MACE-MPA-0 (machine-learned potential) gives MgCd2Zn2O5 (I-4m2) (-0.8% biaxial strain in the (001) plane) a volume of 14.0 Å³/atom. SevenNet-l3i5 (machine-learned potential) gives CoNb$_6$ (No. 139) a volume of 17.2 Å³/atom. DFT-PBEsol gives Ir3Ni2Cu (P4mm) a volume of 12.5 Å³/atom. CHGNet 0.3.0 (machine-learned potential) gives ZrNi$_2$Si$_2$ (No. 139) ((001) plane strained biaxially by +2%) a volume of 14.0 Å³/atom. When unstrained ZrNi2Si2 (I4/mmm) is measured, the volume is 13.61 Å³/atom (diffraction). PET-MAD-S 1.6 (machine-learned potential) gives M'-lutetium orthotantalate ((100) plane strained biaxially by -2%) a volume of 11.5 Å³/atom. In experiments on unstrained LuTaO4 (P2/c), the volume is 11.92 Å³/atom (diffraction). PET-OMat-S (machine-learned potential) predicts that GeSiC (No. 46) (P = 1.5 GPa) has a volume of 13.9 Å³/atom. DFT-PBEsol gives Mg$_4$CdSnS$_6$ (No. 10) a volume of 18.9 Å³/atom. DFT-r2SCAN gives Mg$_2$ZrTaN$_4$ (No. 10) a volume of 10.9 Å³/atom. r²SCAN+rVV10 gives TaPt$_3$Se$_8$ (No. 12) (P = 2 GPa) a volume of 21.1 Å³/atom. DFT-HSE06 predicts that Hf$_2$Cu$_2$GeSiSb$_2$ (No. 115) has a volume of 18.3 Å³/atom. DFT (LDA) gives Rb2NbO3F (I4mm) a volume of 15.7 Å³/atom. HISS gives CrSn$_3$ (No. 139) a volume of 24.2 Å³/atom. DFT-PBEsol predicts that In2GaAl2N5 (I-4m2) has a volume of 12.5 Å³/atom. DFT-r2SCAN gives Ta$_3$VC$_2$P$_2$ (No. 164) a volume of 12.9 Å³/atom. PET-OMAD-S (machine-learned potential) gives zirconium monotelluride (ZrTe) (No. 225) a volume of 24.3 Å³/atom. Experimentally, ZrTe (P-6m2) has a volume of 23.63 Å³/atom (diffraction). DFT-PBEsol gives Pr$_2$Zr$_2$O$_5$S$_2$ (No. 139) ((001) plane strained biaxially by -3%) a volume of 16.5 Å³/atom. DFT-r2SCAN predicts that CuPS3 (P42/mnm) has a volume of 21.0 Å³/atom. WC predicts that LaZn3Al (I4mm) (+0.8% uniaxial strain along [110]) has a volume of 19.1 Å³/atom. DFT-HSE06 gives SrCaPb$_2$Te$_4$ (No. 74) (ordered, space group Imma, 46% unlike pairs) a volume of 35.1 Å³/atom. DFT-r2SCAN predicts that In5GaSb6 (P3m1) (at 6 GPa) has a volume of 30.8 Å³/atom. DFT (LDA) predicts that NbNi$_2$Si (No. 225) has a volume of 12.1 Å³/atom. rMS-RPBEl gives Ir$_7$In (No. 225) a volume of 14.6 Å³/atom. r²SCAN+rVV10 gives MoIrAu (No. 11) a volume of 15.3 Å³/atom. DFT-PBEsol gives AuCuPS4 (I-4) a volume of 20.7 Å³/atom. DFT-r2SCAN gives rock-salt YSe (Fm-3m) (at 1.5 GPa) a volume of 23.5 Å³/atom. In the lab, YSe (Fm-3m) at ambient pressure shows a volume of 23.76 Å³/atom (diffraction). LAK gives CdZr$_2$Mo (No. 123) a volume of 21.6 Å³/atom. DFT (LDA) gives Pb$_3$Zn$_2$S$_5$ (No. 119) a volume of 26.2 Å³/atom. PET-MAD-S 1.6 (machine-learned potential) gives In$_2$GaAs$_3$ (No. 12) (P = 3 GPa) a volume of 21.3 Å³/atom. PET-MAD-S 1.6 (machine-learned potential) predicts that AgAlGeS4 (I-4) has a volume of 22.7 Å³/atom. DFT-PBEsol predicts that MgCdZnHgTe$_4$ (No. 25) (uniaxial [010] strain of -2%) has a volume of 32.1 Å³/atom. DFT-r2SCAN gives KAlTe$_2$ (No. 66) a volume of 36.2 Å³/atom. DFT-HSE06 gives Y2W (I4/mmm) (at 8 GPa) a volume of 23.4 Å³/atom.